When Ge3SiO8 [Cc] is calculated with rigid-ion Morse (force field), the volume per atom is 9.1 A^3/atom. We ran PBEsol on ordered Ge₀.₅Si₂.₅N₄ [Pm] ((001) plane strained biaxially by -2%) and found that its volume per atom is 10.5 A^3/atom. When LaRu₃Si₂ [P6/mmm] ((0001) plane strained biaxially by -2.4%) is calculated with MACE-MPA-0 (machine-learned potential), the volume per atom is 16.7 A^3/atom. Experimentally, unstrained LaRu3Si2 (P63/m) has a volume of 16.55 Å³/atom (diffraction). We ran SevenNet-0 (machine-learned potential) on Hf6TaNbC8 [C2/m] (-1.5% biaxial strain in the (001) plane) and found that its volume per atom is 12.0 A^3/atom. When ordered Ge₀.₈₇₅Si₀.₁₂₅ [Pmm2] ((100) plane strained biaxially by -1.5%) is calculated with PBEsol, the volume per atom is 22.1 A^3/atom. We ran LDA on Mo₄O₅ [I4/m] (remark: doubtful: the cell's symmetry or starting geometry may have kept it from a lower structure) and found that its volume per atom is 10.6 A^3/atom. We ran PET-OMAD-S+D3(BJ) (machine-learned potential) on Cd₅SSe₂Te₂ [Imm2] and found that its volume per atom is 28.7 A^3/atom. We ran Tersoff (force field) on 3C-silicon carbide [F4̄3m] and found that its volume per atom is 9.8 A^3/atom. Experimentally, it has a volume of 10.35 Å³/atom (diffraction).